Computed values

hexagonal Pr3NbO4Cl6 (P6_3/m, #176); G₀W₀@r²SCAN (remark: 4f levels left out); theoretical band gap by G0W0 5.61 eV
Mg3IrO6 (R-3), neutral O vacancy, O-rich; r2SCAN meta-GGA; formation energy 2.8 eV
HfCu2Si2 (I4/mmm); r2SCAN meta-GGA; volume 14 Å³/atom
cubic LaAg2Cd (110) surface (Fm-3m, #225); r2SCAN meta-GGA; surface energy 0.8 J/m2
monoclinic InGaBr3 (P2_1/c, #14); r²SCAN+rVV10; density 4.36 g/cm³; energy above competing phases -11 meV/atom; cohesive energy 2.85 eV/atom
Na3Ag3W2O6F6 (R-3); G0W0 with the Bethe-Salpeter equation (from r²SCAN) (remark: estimated for the indirect exciton, with the direct one at 3.37 eV); theoretical optical gap by G0W0 and the Bethe-Salpeter equation 3.10 eV
ScNbO4 (C2/c); HSE06 hybrid DFT; net magnetic moment 0.0 μB/atom
In2BiSe (P-3m1), (10-12) surface; r²SCAN+rVV10; work function 4.7 eV
trigonal Y2N (P-3m1, #164), NSP calculation; r²SCAN+D4; theoretical band gap 0.0 eV
monoclinic K2CdSnO4 (C2, #5); r²SCAN+rVV10; bulk modulus 43 GPa
orthorhombic MgIn2GeN4 (Pmn2_1, #31); optB86b-vdW; density 5.78 g/cm³; energy above competing phases 18 meV/atom
tetragonal Zr6CN2 (101) surface (P4_2/mnm, #136); r2SCAN meta-GGA; surface energy 2.1 J/m2
Ba3Ga3NbSi2O14 (P321); HSE06 with spin-orbit coupling where it matters, over all directions; mean electron effective mass 1.37 m_e
InAl3As4 (P-43m), Fe on Al's site; the study of a defect (r²SCAN, against HSE06's band edges); defect's formation energy in mid-gap, under the growth that favours it 0.91 eV
orthorhombic CaSc2O4 (calcium scandate) (Pnma, #62); PBEsol ΔSCF, scaled to measurement; estimated energy of Ce³⁺'s lowest 4f-5d absorption 2.54 eV
tetragonal Ba4Hf3S10 (I4/mmm, #139); r²SCAN+rVV10; shear modulus 39 GPa; Young's modulus 99 GPa